DFT results

- FeCoB2 [P21/m, no. 11], +0.8% equibiaxial strain in (001): DFT (PBE) magnetic moment 0.26 μB per atom
- Cu2MnSn [Cmcm, no. 63], biaxially strained by -2.25% in the (100) plane, cell otherwise fixed: DFT-LDA magnetic moment 0.89 μB per atom; vs measured: unstrained Cu2MnSn (Fm-3m): saturation moment per atom 1.02 μB (printed as average moment per Mn atom)
- HgNi2As2O8 [Fddd, no. 70]: PBE+U magnetic moment 0.00 μB per atom
- corundum-type V2O3 [R-3c]: HSE06 hybrid DFT magnetic moment 0.00 μB per atom
- Ru4PtCu4Al3 [Cm, no. 8], +2% equibiaxial strain in (001): DFT (PBE) magnetic moment 0.05 μB per atom
- Mn3CuAs2 [P4mm, no. 99], [110] axis strained uniaxially by +2.4%: DFT (PBEsol) magnetic moment 1.11 μB per atom
- CoO [P42/mmc], on the lattice of PdO: DFT (PBEsol) magnetic moment 0.65 μB per atom
- Ba2FeNbO6 [P4/mmm, no. 123], biaxially strained by +3% in the (001) plane, cell otherwise fixed: DFT (PBE) magnetic moment 0.44 μB per atom
- Co11Pd3 [P3m1, no. 156], -2.4% equibiaxial strain in (0001): DFT (PBEsol) magnetic moment 1.39 μB per atom
- CoTi2O4 [Fd-3m, no. 227]: DFT-LDA magnetic moment 0.24 μB per atom
- MnTe [P63/mmc, no. 194], [11-20] axis strained uniaxially by -2%: DFT (PBEsol) (remark: not the ground state; doubtful) magnetic moment 1.82 μB per atom
- WCoNi2 [Pmmm, no. 47]: DFT (PBEsol) (remark: not the ground state) magnetic moment 0.00 μB per atom
- FeCo2Pt [Pmm2, no. 25], [010] axis strained uniaxially by +2.4%: DFT-LDA magnetic moment 1.53 μB per atom
- VTa2NbO8 [Cmmm], -2% biaxial strain in the (010) plane: rSCAN magnetic moment 0.28 μB per atom
- MnCo2Ge [Fm-3m, no. 225]: RPBE magnetic moment 1.25 μB per atom; vs measured: saturation moment per atom 1.278 μB (saturation magnetisation)
- Fe2CoNi [P4/mmm, no. 123], [100] axis strained uniaxially by -1.5%: rev-vdW-DF2 magnetic moment 1.71 μB per atom